Computed values

Hg2Cd5S7 (I-4m2) by DFT (LDA) → calculated band gap 0.56 eV
ZnSnO3 (R32) by DFT-HSE06 → calculated band gap 3.11 eV [observed: ZnSnO3 (phase not stated): band gap 3.5 eV (1e+20 carriers per cm³)]
C6F4I2 (P21/c), -2% biaxial strain in the (001) plane by vdW-DF3-opt2 → calculated band gap 2.78 eV
Pb4MgSe2Te3 (#107) by r2SCAN+rVV10 → calculated band gap 0.73 eV
sodium lithium zinc sulfide NaLiZnS2 (#156), constrained to the NaLiZnSe2 lattice by DFT (LDA) → calculated band gap 1.27 eV [observed: unstrained NaLiZnS2 (alloy, P-3m1): band gap 3.41 eV (UV-Vis transmission)]
distrontium stannate (Sr2SnO4) (#138) by OFR2 → calculated band gap 2.99 eV [observed: Sr2SnO4 (Cmce): optical gap 4.6 eV (roughly, at an unstated temperature, by optical absorption)]
La3In2Ga intermetallic (#164) by HISS+SOC → calculated band gap 0.00 eV
thallium titanium oxide Tl2Ti2O7 (#12) by DFT-r2SCAN → calculated band gap 2.14 eV
barium yttrium oxide Ba3Y4O9 (#146), -1.2% (0001) biaxial strain by DFT-r2SCAN → calculated band gap 4.04 eV [observed: unstrained Ba3Y4O9 (R3): band gap 5.59 eV (powder, diffuse reflectance)]
RuCu3Al3 intermetallic (#160) by WC → calculated band gap 0.00 eV
Be4Mg2SeTe5 (#8), at 3 gigapascals by DFT-PBEsol → calculated band gap 1.86 eV
vanadium trichloride (VCl3), freestanding sheet by DFT-HSE06 (remark: doubtful: the cells may be in different spin or electronic states, so their differences needn't come from the stated change) → calculated band gap 2.62 eV
W2Re2S5Te3 (#156), -2% (0001) biaxial strain by DFT (LDA) → calculated band gap 0.00 eV
HgInSb (C2/m) by DFT-PBEsol → calculated band gap 0.00 eV
Dy2CuGa (P4/mmm) by HISS (remark: not the ground state) → calculated band gap 0.00 eV
V2Mn3Au intermetallic (#194) by DFT-HSE06 → calculated band gap 0.00 eV
NaLi2AgI4 (I-42m) by DFT-PBEsol → calculated band gap 3.07 eV
MgLaNi2Ga2 intermetallic (#164), +0.8% (0001) biaxial strain by DFT-HSE06 → calculated band gap 0.00 eV
La8Pt2Se2TeS3 (#12), -1.5% (100) biaxial strain by r2SCAN+SOC → calculated band gap 0.00 eV
indium titanium fluoride In2TiF6 (#12) by RS-DDH → calculated band gap 2.59 eV
MgHf2Ni4Al intermetallic (#164), +1% (10-10) biaxial strain by DFT-HSE06 → calculated band gap 0.00 eV
Ga5Al3Se7S (#156), [11-20]–[0001] shear strain: +4.5% by r2SCAN+D3(BJ) → calculated band gap 1.23 eV
Zn2TiO4 (P4322) by DSH → calculated band gap 5.36 eV [observed: Zn2TiO4 (cubic inverse spinel, Fd-3m): optical gap 3.44 eV (direct Tauc plot, phase assigned within multiphase powder, diffuse reflectance Tauc plot)]
wurtzite ZnSe (P63mc), -2.25% uniaxial strain along [1-100] by evGW0@r2SCAN → calculated band gap 2.68 eV [observed: unstrained ZnSe (wurtzite, P63mc): band gap 2.8 eV (300 K, direct)]
NiMo5Ir2 intermetallic (#115), constrained to the TiMo5Ir2 lattice by DFT (LDA) → calculated band gap 0.00 eV
MoPt3 (Pm-3m), +1.5% biaxial strain in the (001) plane, other dimensions held by DFT (LDA) → calculated band gap 0.00 eV
Bi4Sb3Se (Pm), on the lattice of Bi4As3Se by DFT-HSE06 → calculated band gap 0.00 eV
indium gallium aluminum arsenide In2Ga3AlAs6 (#21), (001)-plane biaxial strain: +3%, cell clamped out of plane by DFT-PBEsol → calculated band gap 0.00 eV
tin titanium oxide SnTiO4 (#9) by DFT (LDA) → calculated band gap 3.89 eV
niobium boride Nb3B2 (#127), (001)-plane biaxial strain: +2.4%, cell clamped out of plane by BEEF-vdW → calculated band gap 0.00 eV [observed: unstrained Nb3B2 (P4/mbm): band gap 0 eV (metallic, no gap)]
NdMgPO (#166), +0.8% (11-20) biaxial strain by DFT-HSE06 → calculated band gap 2.46 eV
Cu4Cd2SnSiS2Se6 (#8), ε = +3% along [001], all other strain components zero by DFT-r2SCAN → calculated band gap 0.27 eV